Calculated properties

r²SCAN with spin–orbit coupling run on PdB2S4O16 (space group P-1) finished: Eg (r2SCAN+SOC) = 1.78 eV
r²SCAN with spin–orbit coupling run on YCuSe₂ (space group P3m1, No. 156) finished: Eg (r2SCAN+SOC) = 1.30 eV
r²SCAN with spin–orbit coupling run on FrK₅Br₆ (space group C2/m, No. 12) finished: Eg (r2SCAN+SOC) = 4.73 eV
r²SCAN with spin–orbit coupling run on KLiBeS₂ (space group I4̄m2, No. 119) finished: Eg (r2SCAN+SOC) = 3.68 eV
r²SCAN with spin–orbit coupling run on In5S5Cl (space group P21/m) finished: Eg (r2SCAN+SOC) = 1.53 eV
r²SCAN with spin–orbit coupling run on Ba(OH)Cl·4H₂O (space group P1̄, No. 2) finished: Eg (r2SCAN+SOC) = 5.33 eV
r²SCAN with spin–orbit coupling run on 1T-ZrSe2 (space group P-3m1) finished: Eg (r2SCAN+SOC) = 0.48 eV [observed: band gap = 1.2 eV]
r²SCAN with spin–orbit coupling run on CaTaBO₅ (space group C2/c, No. 15) finished: Eg (r2SCAN+SOC) = 3.79 eV
r²SCAN with spin–orbit coupling run on LiCdPS₄ (space group I4̄, No. 82) finished: Eg (r2SCAN+SOC) = 3.21 eV
r²SCAN with spin–orbit coupling run on ordered W₀.₅Mo₀.₅Se₂ (space group P6̄m2, No. 187) finished: Eg (r2SCAN+SOC) = 0.98 eV [observed: W0.5Mo0.5Se2 (monolayer, P63/mmc): optical gap = 1.65 eV (monolayer, 12 K, photoluminescence)]
r²SCAN with spin–orbit coupling run on BaPtBr4 (space group I-4m2) finished: Eg (r2SCAN+SOC) = 1.58 eV
r²SCAN with spin–orbit coupling run on AuInS (space group P2₁/c, No. 14) finished: Eg (r2SCAN+SOC) = 1.14 eV
r²SCAN with spin–orbit coupling run on Bi₂InO₄Cl (space group P4/mmm, No. 123) finished: Eg (r2SCAN+SOC) = 1.80 eV
r²SCAN with spin–orbit coupling run on Rb₃Tl₃PtO₈ (space group R3̄m, No. 166) finished: Eg (r2SCAN+SOC) = 1.23 eV
r²SCAN with spin–orbit coupling run on C₁₅H₁₆AgN₃O₃S (space group P1̄, No. 2) finished: Eg (r2SCAN+SOC) = 2.90 eV
r²SCAN with spin–orbit coupling run on RbPb₂IO₆ (space group P2₁/c, No. 14) finished: Eg (r2SCAN+SOC) = 2.87 eV